Simulation summary

Task: estimate the DFT-r2SCAN result for antifluorite Na2S [Fm-3m].
Answer: heat of formation -1.3 eV/atom
As measured, Na2S (Fm-3m) has a formation enthalpy of -365 kJ/mol (298 K, thermochemical tables).

Task: estimate the HSE06@PBE result for SbBr3 [C2/m].
Answer: theoretical bandgap energy 2.9 eV

Task: estimate the DFT-PBE result for WMoC [P21/c].
Answer: shortest interatomic distance 2.107 Å

Task: estimate the DFT-r2SCAN result for η2-AlCu [C2/m].
Answer: density of electronic states g(E) within roughly 0.2 eV on either side of the Fermi level 0.192 states/eV per atom

Q: What does PET-MAD-S 1.6 (machine-learned potential) give for Cd6Hg2SeSTe6 [R3m]?
A: The Debye temperature (elastic) is 153.1 K.

Task: estimate the MACE-MPA-0 (machine-learned potential) result for FeCoNi [C2/m].
Answer: GH 73.93 GPa, Young's modulus (Voigt–Reuss–Hill average) 193.3 GPa, Voigt-Reuss-Hill Poisson ratio ν_VRH 0.308, vL (polycrystal) 5.602 km s⁻¹, polycrystalline shear wave velocity 2.953 km s⁻¹ and Debye temperature (elastic) 437.7 K
In the lab, FeCoNi (alloy, Fm-3m) shows a Poisson's ratio of 0.34 (isotropic average from single-crystal sound velocities). In the lab, FeCoNi (Fm-3m) shows a shear modulus of 60 GPa (polycrystal). In the lab, FeCoNi (fcc, Fm-3m) shows a Young's modulus of 162.3 GPa (tensile test).

Q: What does DFT (LDA) give for the (0001) surface of Lu [P63/mmc] (10.7 Å film)?
A: The density of electronic states g(E) within roughly 0.2 eV on either side of the Fermi level is 2.103 states/eV per atom.

Task: estimate the HSE06@PBE result for the ferroelectric orthorhombic ZrO2 (100) surface (10.6 Å film).
Answer: E_vac − E_VBM 8.3 eV